Computed values

* LiFeP₂O₇ in P2₁, alternating spin-up and spin-down (001) planes: HSE computed band gap 3.8 eV [expt.: LiFeP2O7 (P21): optical gap 2.58 eV (single crystal, absorption edge in optical transmission)]
* rock-salt CaSe in Fm-3m: GGA-PBE computed band gap 2.3 eV [expt.: band gap 3.85 eV (NaCl type, single crystal, 2 K, indirect, X conduction band to Gamma valence band)]
* In2GeSiO7 in Cm, +1.5% uniaxial strain along [100], other dimensions held: PBE0@PBE computed band gap 4.9 eV
* CeZrNi₄ in F4̄3m, ε_[111] = +1%, uniaxial: LAK computed band gap 0.0 eV
* Ni₃PdGe₄ in Pm, +1.5% [001]/[010] shear strain: GGA-PBEsol computed band gap 0.0 eV
* TaNbC₂ in Pmma, using the TaNbN₂ cell parameters: GGA-PBEsol computed band gap 0.0 eV
* Ga4P3As in Cm: HSE06@PBE computed band gap 2.2 eV [expt.: GaP0.75As0.25 (alloy, F-43m): band gap 2.12 eV (300 K, indirect, single-crystal epitaxial film, optical measurement)]
* Bi2OTe2 in P4/nmm, on the lattice of Bi2OSe2: r2SCAN+D3(BJ) computed band gap 0.5 eV
* 2H-CuInO₂: WC computed band gap 0.3 eV
* SnSi3O8 in Cmmm, Cmmm order: HSE computed band gap 5.0 eV
* rock salt BaS, uniaxially strained by +2% along [001], zero transverse strain: PBE+D3 computed band gap 2.2 eV [expt.: unstrained BaS (rock salt, Fm-3m): band gap 3.8 eV (indirect)]
* Sr2RuNbO6 in P4/mcc: HSE computed band gap 0.0 eV
* GeS, sheet: HSE06@PBE computed band gap 1.9 eV
* Au₆CdZrSe₆ in R3, pressurized to 6 GPa: GGA-PBEsol computed band gap 0.0 eV
* Sn₂ScTaO₆ in P4/mmm: HSE03 computed band gap 2.2 eV
* CsInO₂ in P6₃/mmc, pressurized to 4 GPa: HSE06@PBE computed band gap 3.8 eV
* AlInGa2S6 in R3: DFT-LDA computed band gap 1.0 eV
* tetragonal perovskite BaTiO₃: GW (G₀W₀@PBE) computed band gap 3.4 eV [expt.: band gap 3.3 eV (perovskite, approximate)]
* WMoO₆ in Pmm2, pressurized to 20 GPa: GGA-PBE computed band gap 0.3 eV
* SnZnO₂ in P4/nmm: WC computed band gap 1.2 eV
* Pd₃Bi₂CuSn₂ in Pmm2: r²SCAN computed band gap 0.0 eV
* InGaSSe in P3m1: HSE computed band gap 1.5 eV
* CoCuC₂ in Amm2, pressurized to 4.5 GPa: DFT-LDA computed band gap 0.0 eV
* FeTi₂CSn in P4/mmm, using the FeMn₂CSn cell parameters: GGA-PBE computed band gap 0.0 eV